Calculated properties

MoHfN2 [P-6m2, no. 187]
functional: DFT-PBE
θD from the mean sound velocity: 588.4 K

Cu4NbTi [F-43m, no. 216]
functional: MACE-MPA-0 (machine-learned potential)
compression modulus: 145 GPa

MoNbC2 [P4/mmm, no. 123]
functional: DFT (LDA)
density of states within about 0.2 eV of the Fermi energy: 0.465 states/eV per atom
mean Fermi speed: 6.652 10⁵ m/s

LiNaTe2 [P63/mmc, no. 194], under biaxial strain of -1.5% in the (0001) plane
functional: PBEsol+D3(BJ)
remark: doubtful
density of states within about 0.2 eV of the Fermi energy: 0.079 states/eV per atom

TaHfN2 [P-6m2, no. 187]
functional: DFT-PBEsol
density of states within about 0.2 eV of the Fermi energy: 0.331 states/eV per atom
mean Fermi speed: 4.877 10⁵ m/s

Co4AlLiSe8 [F-43m, no. 216]
functional: DFT-PBEsol
heat of formation: -0.49 eV atom⁻¹

NbTaN2 [Pmma, no. 51]
functional: PET-OMat-S (machine-learned potential)
remark: without LO-TO splitting
maximum zone-center phonon frequency (no LO-TO splitting): 644 cm-1

MoTiSr2O6 [P4/mmm, no. 123]
functional: DFT-PBEsol
density of states within about 0.2 eV of the Fermi energy: 0.242 states/eV per atom

Fe21Ca2B6 [Fm-3m, no. 225]
functional: DFT-PBE
length of lattice vector a: 10.83 angstrom

TiZrHf2Se8 [P-3m1, no. 164], under biaxial strain of +1.2% in the (0001) plane
functional: rev-vdW-DF2
strain energy: 2.503 meV atom⁻¹
avg. in-plane stress (+ = tension): 1.466 GPa

Ni3Pt3Fe2 [P4mm, no. 99]
functional: DFT-PBE
magnetic moment per atom: 1.16 μB per atom

NbTaS8 [P422, no. 89]
functional: MS2
remark: doubtful: it includes the strain energy of another functional's geometry
heat of formation: -0.63 eV atom⁻¹

Ti2ZrPb3O9 [Pmm2, no. 25], under biaxial strain of +2% in the (001) plane
functional: DFT-PBE
atomic volume: 14.1 A^3/atom

Hf2SrBaO6 [Fm-3m, no. 225]
functional: MACE-MPA-0 (machine-learned potential)
heat of formation: -3.52 eV atom⁻¹

MoW2Si6 [C222, no. 21]
functional: revPBE
atomic volume: 13.7 A^3/atom

WSTe, sheet
functional: Stillinger-Weber (force field)
wavenumber of the lowest-lying optical phonon at the Brillouin zone centre (negative if imaginary): 140.9 cm-1

AlFeCo2 [Fm-3m, no. 225], uniaxial strain ∥ [001]: +1.5%
functional: PBE+rVV10L
remark: doubtful
density of states within about 0.2 eV of the Fermi energy: 0.256 states/eV per atom
spin polarization near the Fermi level: 68.77 %

SnSi2C3 [P3m1, no. 156]
functional: DFT-PBE
calculated density: 4.580 g/cm³
avg. NN distance rNN: 1.836 angstrom
length of lattice vector a: 3.256 angstrom
c-axis lattice parameter: 8.326 angstrom
⟨dNN⟩ (Sn site, 3-fold coordination): 2.100 angstrom

WSiC2 [P-4m2, no. 115]
functional: LAK
remark: doubtful: it includes the strain energy of another functional's geometry
heat of formation: 0.50 eV atom⁻¹

K2Li8TaNbO10 [P1], -0.8% biaxial strain in the (010) plane
functional: optB86b-vdW
hole effective mass (harmonic mean over directions): 2.063 m0

SnSi3O8 [P2/m, no. 10]
functional: r2SCAN0
calculated energy gap: 5.91 eV

W2SSe3 [C2/m, no. 12], under +4.5% shear between [010] and [100]
functional: r2SCAN+D3(BJ)
remark: doubtful
me*: 0.51 m0

VNb4N5 [P-6m2, no. 187], under biaxial strain of -1% in the (0001) plane
functional: PET-OMat-S (machine-learned potential)
strain energy: 4.614 meV atom⁻¹
avg. in-plane stress (+ = tension): -7.056 GPa

GaIn4Sb2As3 [R3m, no. 160]
functional: DFT-PBE
atomic volume: 31.2 A^3/atom

layered hexagonal aluminum nitride, under biaxial strain of +1.5% in the (10-10) plane
functional: DFT-PBE
wavenumber of the lowest-lying optical phonon at the Brillouin zone centre (negative if imaginary): 62.05 cm-1
ε∞ (isotropic average): 4.726
polarization-averaged long-wavelength refractive index: 2.174
experiment: unstrained AlN (P63mc): electronic permittivity 4.6; unstrained AlN (wurtzite, P63mc): refractive index 2.2 (300 K)

Al2FeLa3O9 [P4/mmm, no. 123], biaxially strained by -3% in the (001) plane, cell otherwise fixed
functional: MACE-MPA-0 (machine-learned potential)
strain energy: 31.93 meV atom⁻¹
avg. in-plane stress (+ = tension): -16.27 GPa

α-tantalum
functional: DFT-PBE
compression modulus: 195 GPa
experiment: bulk modulus 197 GPa (polycrystal, 293 K)

Ge2SSe, sheet, +1% biaxial strain in its plane
functional: SevenNet-l3i5 (machine-learned potential)
strain energy: 0.978 meV atom⁻¹
mean in-plane 2D stress (positive = tensile): 0.368 N/m

TiSi2O6 [C222, no. 21], uniaxial strain ∥ [100]: -1%
functional: DFT-PBEsol
length of lattice vector a: 5.102 angstrom
b: 9.443 angstrom
c-axis lattice parameter: 5.852 angstrom
calculated density: 2.356 g/cm³
avg. NN distance rNN: 1.641 angstrom
shortest center-to-vertex distance in the Si coordination polyhedron: 1.616 angstrom

wurtzite InSb [P63mc]
functional: DFT-PBE
remark: doubtful
elastic stiffness coefficient c44: 15.56 GPa
ν (Hill average): 0.278
HV (empirical estimate): 2.910 GPa
longitudinal wave velocity of the polycrystalline aggregate: 3.408 km s⁻¹
transverse wave speed cT in a polycrystalline solid: 1.889 km s⁻¹
θD from the mean sound velocity: 189.1 K
experiment: InSb (F-43m): Poisson's ratio 0.298 (isotropic average of measured elastic constants), microindentation hardness 225 kgf/mm², longitudinal speed of sound 3.66 km/s (298 K), transverse speed of sound 1.91 km/s (293 K); InSb (zincblende, F-43m): Debye temperature 200 K (from elastic constants)

AuNaB2Te4 [I422, no. 97]
functional: PBE+D3(BJ)
density of states within about 0.2 eV of the Fermi energy: 0.238 states/eV per atom

YPtMg [P-62m]
functional: DFT-PBEsol
density of states within about 0.2 eV of the Fermi energy: 0.749 states/eV per atom